Calculated properties

## YAg5 (space group P6/mmm, No. 191)
DFT-r2SCAN results
volume: 20.3 Å^3/atom

## K2Na(IO3)3 (space group P3c1, No. 158)
DFT-r2SCAN results
volume: 17.4 Å^3/atom

## ThRuSb (space group P-62m)
DFT-r2SCAN results
volume: 22.4 Å^3/atom

## zinc-blende indium antimonide
r²SCAN+rVV10 results
volume: 34.7 Å^3/atom
experiment: volume 33.98 Å³/atom (diffraction)

## CeHfO4 (space group P21)
DFT-r2SCAN results
volume: 12.5 Å^3/atom

## Rb3InGaP3 (space group P-6)
r²SCAN+rVV10 results
volume: 30.6 Å^3/atom

## GeBr2 (germanium dibromide) (space group R-3m, No. 166)
r²SCAN+D4 results
volume: 29.8 Å^3/atom
experiment: GeBr2 (P21/c): volume 30.49 Å³/atom (diffraction)

## CuCd (space group Pm-3m, No. 221)
DFT-r2SCAN results
volume: 15.7 Å^3/atom

## Nb6Cu4Ga3 (space group C2/m)
DFT-r2SCAN results
volume: 15.0 Å^3/atom

## CaZn2P2 (space group P-3m1)
DFT-r2SCAN results
volume: 19.0 Å^3/atom
experiment: volume 19.31 Å³/atom (diffraction)

## Mg2CdCl6 (space group P-31m, No. 162)
r²SCAN+rVV10 results
volume: 23.0 Å^3/atom

## InBr (space group Cmcm)
DFT-r2SCAN results
volume: 32.5 Å^3/atom
experiment: volume 32.67 Å³/atom (diffraction)

## Sb3O3(BO3) (space group P63/m, No. 176)
DFT-r2SCAN results
volume: 19.7 Å^3/atom

## Sr7Tl6I2 (space group I4/mmm, No. 139)
r²SCAN+rVV10 results
volume: 34.0 Å^3/atom

## NaLiZnS2 (space group Amm2, No. 38)
DFT-r2SCAN results
volume: 19.1 Å^3/atom

## TiH (titanium monohydride) (space group P63/mmc, No. 194)
DFT-r2SCAN results
volume: 9.3 Å^3/atom

## YMg3Bi3 (space group R3m)
DFT-r2SCAN results
volume: 31.3 Å^3/atom

## BiF4 (space group I4/mmm, No. 139)
r²SCAN+rVV10 results
volume: 14.5 Å^3/atom

## SrTlIn2 (space group P4/mmm)
r²SCAN+rVV10 results
volume: 28.2 Å^3/atom

## LaVO4 (space group P21/c)
r²SCAN+rVV10 results
volume: 13.8 Å^3/atom
experiment: volume 13.90 Å³/atom (293 K, diffraction)

## CsMoO2(AsO4) (space group Fddd, No. 70)
DFT-r2SCAN results
volume: 16.7 Å^3/atom

## LiSb3O4Cl2 (space group Amm2, No. 38)
r²SCAN+rVV10 results
volume: 16.2 Å^3/atom

## KLi2SbS4 (space group I-42m, No. 121)
DFT-r2SCAN results
volume: 24.0 Å^3/atom

## CuSnNbS5 (space group P21/m)
r²SCAN+rVV10 results
volume: 20.8 Å^3/atom

## CsTaTe3 (space group P63/mmc)
r²SCAN+rVV10 results
volume: 35.6 Å^3/atom

## Ba2SnSi2O8 (space group P4bm)
DFT-r2SCAN results
volume: 15.0 Å^3/atom

## Na6HgC48 (space group P-3m1)
DFT-r2SCAN results
volume: 12.9 Å^3/atom

## SnGeTe2 (space group P4/mmm)
DFT-r2SCAN results
volume: 29.5 Å^3/atom

## CaAsN (space group Pnma, No. 62)
DFT-r2SCAN results
volume: 16.0 Å^3/atom

## KAlAs2 (space group P42/ncm, No. 138)
r²SCAN+rVV10 results
volume: 27.2 Å^3/atom

## SrSbSe2I (space group Pnma, No. 62)
DFT-r2SCAN results
volume: 32.6 Å^3/atom

## PbV2Cl6 (space group R3, No. 146)
r²SCAN+rVV10 results
volume: 24.4 Å^3/atom